Calculated properties

Li2TaSbO6 (R3), at 12 GPa; DFT-PBE; relative volume variation: -7.355 %
Ge2S5SbSc, sheet, +2% uniaxial strain along the shortest lattice vector; DFT (r2SCAN) (remark: doubtful); valence band maximum below the vacuum level: 6.6 eV
AsPS4 (No. 82); HSE03; calculated Eg (direct): 1.575 eV
C2GeSn3 (No. 156); PBE+SOC (remark: doubtful: the k-mesh, or the interpolation on it, may be too coarse); near-Fermi-level density of states (DOS, window half-width ≈ 0.2 eV): 0.240 states/eV per atom
B4GdRh4 (No. 137); PBE+U; maximum local spin moment: 6.880 μ_B
NiWO4 (nickel tungstate) (No. 65), AFM, alternating (110) planes; rev-vdW-DF2; maximum local spin moment: 1.248 μ_B; ΔE relative to the ferromagnetic (FM) start: -34.20 meV per Ni atom [measured: NiWO4 (P2/c): ordered moment 2.25 μB (for Ni, by neutron diffraction, on a single crystal)]
Se3TeZn4 (No. 8), uniaxial [010] strain of +3%; Stillinger-Weber (force field); cell volume per atom: 25 Å3/atom
As2GaIn (No. 156); B3LYP (remark: doubtful: the run may have ended in a false, metastable or unconverged electronic or spin state); calculated band-gap energy: 0.6 eV [measured: Ga0.5In0.5As (alloy, F-43m): band gap 0.72 eV (polycrystal, 300 K, direct, n = 5e16 to 2.5e18 cm-3, photoconductivity)]
NRuSiZr (No. 160); PET-OMat-S (machine-learned potential) (remark: doubtful: it relaxed to a cell whose proportions differ from the given one's by over 8%; without LO-TO splitting); highest-frequency Γ mode without LO–TO splitting: 507 1/cm
ReTe2 (rhenium ditelluride) (No. 205); hybrid DFT (HSE06); magnetic moment: 0.3 Bohr magnetons per atom
GeSe2 (germanium diselenide), sheet, in the unit cell of HfSe2; PW91; valence band maximum below the vacuum level: 6.0 eV
GeSb2Te4 (GST124) (No. 119); LAK (remark: doubtful: it includes the strain energy of another functional's geometry); formation energy from the elements: 0.1 eV atom⁻¹ [measured: GeSb2Te4 (phase not stated): formation enthalpy -92 kJ/mol]
half-Heusler ScNiBi (F-43m), -2.4% biaxial strain in the (001) plane; DFT (LDA) (remark: without LO-TO splitting); highest-frequency Γ mode without LO–TO splitting: 249 1/cm
Ba2O6TiZr (No. 123), uniaxial [100] strain of -1%; PBEsol+U (remark: doubtful); directionally averaged hole effective mass (harmonic mean): 1.253 mₑ
LaMnZn2 (No. 123); DFT-PBEsol; lattice parameter a: 3.208 Å; c: 7.143 Å; calculated density: 7.335 g/cm³; ⟨dNN⟩: 2.765 Å; shortest Zn–neighbor distance in the first coordination shell: 2.620 Å; maximum distance from Zn to its first-shell neighbors: 2.622 Å
Ge3Hf3N8 (No. 174), (0001)-plane biaxial strain: -3%; HSE06@PBE; calculated band-gap energy: 2.7 eV
Mn2Se3 (No. 167), in the unit cell of Mn2S3; hybrid DFT (HSE06); calculated band-gap energy: 0.0 eV
AsIn2P (No. 115), (001)-plane biaxial strain: -0.5%; CHGNet 0.3.0 (machine-learned potential); cell volume per atom: 28 Å3/atom
In8SSe6W (No. 156); rVV10; cell volume per atom: 29 Å3/atom
HfNb2O8Zr (No. 21); DFT-PBE (remark: doubtful); near-Fermi-level density of states (DOS, window half-width ≈ 0.4 eV): 0.507 states/eV per atom
InGaO3 (P63/mmc); DFT-PBEsol; cell volume per atom: 12 Å3/atom [measured: volume 11.42 Å³/atom (diffraction)]
La (Im-3m); DFT-PBEsol; cell volume per atom: 35 Å3/atom [measured: La (Fm-3m): volume 37.03 Å³/atom (diffraction)]
bixbyite indium oxide; DFT-PBE (remark: doubtful); directionally averaged hole effective mass (harmonic mean): 8.548 mₑ
GeO4Si (No. 65), in the unit cell of SnSiO4; GW (G₀W₀@PBE); calculated Eg (direct): 2.635 eV